Simulation summary

PbThF6 [I4_1/a] / r2SCAN+rVV10 / net spin moment: 0.00 μ_B/atom
TiPbB [P63/mmc], no spin / DFT-r2SCAN / formation energy from the elements: -0.47 eV atom⁻¹
europic fluoride [P6_3/m] / DFT-r2SCAN / density ρ: 6.04 g/cm3 / energy above the lowest-energy combination of other phases: 26 meV atom⁻¹ / cohesion energy: 5.17 eV atom⁻¹ [expt.: EuF3 (orthorhombic, Pnma): density 6.78 g/cm³]
Na3GdO3 [P-31m] / DFT-r2SCAN / maximum magnetic moment on an individual atom: 6.88 μ_B / net magnetization: 0.00 T / energetic preference for ferromagnetism over the lowest-lying alternative ordering: -3 meV per magnetic atom
EuCu3O4 [Pm-3n] / DFT-r2SCAN / V/N: 11.2 Å³/atom
Ti3Rh3Sb2As [Imm2] / DFT-r2SCAN / V/N: 18.2 Å³/atom
triclinic cupric tungstate / DFT-PBEsol / maximum magnetic moment on an individual atom: 0.55 μ_B / net magnetization: 0.00 T / energetic preference for ferromagnetism over the lowest-lying alternative ordering: -36 meV per magnetic atom [expt.: ordered moment 0.67 μB (triclinic cuproscheelite, for Cu)]
BeCr12GeO21 [R3] / DFT-HSE06 / formation energy from the elements: -2.29 eV atom⁻¹
BaPd3Ge2 [Imma] / DFT-r2SCAN / net spin moment: 0.00 μ_B/atom
Ba3P14 [C2] / r2SCAN+rVV10 / formation energy from the elements: -0.52 eV atom⁻¹
LiCoAl2 [Fm-3m] / DFT-PBE / density ρ: 3.96 g/cm3 / energy above the lowest-energy combination of other phases: 21 meV atom⁻¹ / cohesion energy: 3.75 eV atom⁻¹ / density of states at the Fermi energy: 0.56 per eV per atom
RbBi2F7 [C2] / r2SCAN+rVV10 / net spin moment: 0.00 μ_B/atom
Li8Co2O7 [P-31m], nonmagnetic calculation / DFT-r2SCAN / V/N: 8.7 Å³/atom
cobalt(III) oxide hydroxide [Cmc2_1], nonmagnetic calculation / r2SCAN+U / bulk modulus: 119 GPa
glaserite-type K3LuV2O8 / r2SCAN+rVV10 / V/N: 15.6 Å³/atom [expt.: volume 16.07 Å³/atom (293 K, diffraction)]
chromic arsenite [P6_322] / r2SCAN+rVV10 / maximum magnetic moment on an individual atom: 2.32 μ_B / net magnetization: 0.00 T / energetic preference for ferromagnetism over the lowest-lying alternative ordering: -144 meV per magnetic atom
KNiFeF6 [P4mm] / r2SCAN+U / calculated E_g: 1.99 eV
calcium tetrafluoroberyllate [I4_1/amd] / DFT-r2SCAN / V/N: 12.0 Å³/atom
Ca3Al4Si2 [P-62m] / DFT-r2SCAN / V/N: 23.4 Å³/atom
NaYCr2N4 [I-4] / r2SCAN+rVV10 / formation energy from the elements: -0.86 eV atom⁻¹
Ta5Ge3 [I4/mcm] / DFT-r2SCAN / formation energy from the elements: -0.42 eV atom⁻¹
titanium(IV) oxide [C2] / r2SCANh / formation energy from the elements: -3.29 eV atom⁻¹ [expt.: TiO2 (rutile, P42/mnm): formation enthalpy -225.7 kcal/mol]
YIr2B [P6222] / DFT-PBE / V/N: 15.9 Å³/atom
Ca4Be5B2N8 [Cmm2] / DFT-PBE / density ρ: 2.71 g/cm3 / energy above the lowest-energy combination of other phases: 57 meV atom⁻¹ / cohesion energy: 5.33 eV atom⁻¹